* hexagonal La-Sc-Ga compound LaScGa4 in P6/mmm: GGA-PBEsol volume 19.6 Å³ per atom
* BaSrMnWO6 in F-43m: MACE-MPA-0 (machine-learned potential) volume 14.2 Å³ per atom
* V3Zn6Al2Ga in C2/m, at 2 GPa: r2SCAN+D3(BJ) volume 13.3 Å³ per atom
* tetragonal LiSbTe2 in P4mm: PET-OMat-S (machine-learned potential) volume 29.7 Å³ per atom
* rhombohedral Ta-Nb-Co-Ag compound TaNbCo3Ag in R3m: LDA volume 13.1 Å³ per atom
* GaAlNP in P3m1: r²SCAN volume 15.2 Å³ per atom
* hexagonal Fr6Se2IBr in P-6m2: r²SCAN volume 59.4 Å³ per atom
* orthorhombic Ir-Rh-Co compound Ir5RhCo4 in Amm2: PET-OMat-S (machine-learned potential) volume 13.0 Å³ per atom
* orthorhombic Si2CN4 in Aea2, -1% biaxial strain in the (001) plane: SevenNet-0+D3(BJ) (machine-learned potential) volume 13.1 Å³ per atom
* orthorhombic Y2SSe2 in Immm, -1.5% biaxial strain in the (100) plane: PET-OMAD-S (machine-learned potential) volume 26.1 Å³ per atom
* B2 CoGa in Pm-3m, +2% uniaxial strain along [001]: SG4 volume 11.5 Å³ per atom [experimental value: unstrained CoGa (Pm-3m): volume = 11.92 Å³/atom (diffraction)]
* LaLuV2O8 in I-4m2, -0.5% biaxial strain in the (001) plane: PET-MAD-S 1.6 (machine-learned potential) volume 13.8 Å³ per atom
* AuCaSb in F-43m: HSE06 volume 25.9 Å³ per atom [experimental value: AuCaSb (P63/mmc): volume = 23.85 Å³/atom (diffraction)]
* tetragonal In5PAs4 in I-4m2: r2SCAN+D3(BJ) volume 27.5 Å³ per atom
* hexagonal ZrN (zirconium nitride) in P63/mmc: WC volume 11.9 Å³ per atom [experimental value: ZrN (Fm-3m): volume = 11.99 Å³/atom (diffraction)]
* tetragonal Li2ClI in I-42d, +3% biaxial strain in the (001) plane: LDA volume 25.0 Å³ per atom
* TiCo4Al3 in I4/mmm: GGA-PBEsol volume 11.6 Å³ per atom
* tetragonal W-Ru compound W2Ru in P4/mmm: r²SCAN volume 15.3 Å³ per atom
* BaMg2Sb2 in P-3m1: SevenNet-0 (machine-learned potential) volume 33.2 Å³ per atom [experimental value: volume = 31.92 Å³/atom (diffraction)]
* cristobalite-type GeO2 in P41212, -0.5% biaxial strain in the (100) plane: MACE-MPA-0 (machine-learned potential) volume 16.0 Å³ per atom [experimental value: unstrained GeO2 (P42/mnm): volume = 9.26 Å³/atom (diffraction)]
* monoclinic In6AsP2Sb3 in C2/m: PET-OMAD-S (machine-learned potential) volume 24.2 Å³ per atom
* YRu6P4 in P-6m2: AM05 volume 13.6 Å³ per atom
* Nb4Mo in I4/m, -0.5% biaxial strain in the (001) plane: GGA-PBEsol volume 16.9 Å³ per atom
* Zr2TaRu6Al3 in Cmmm: r²SCAN volume 15.1 Å³ per atom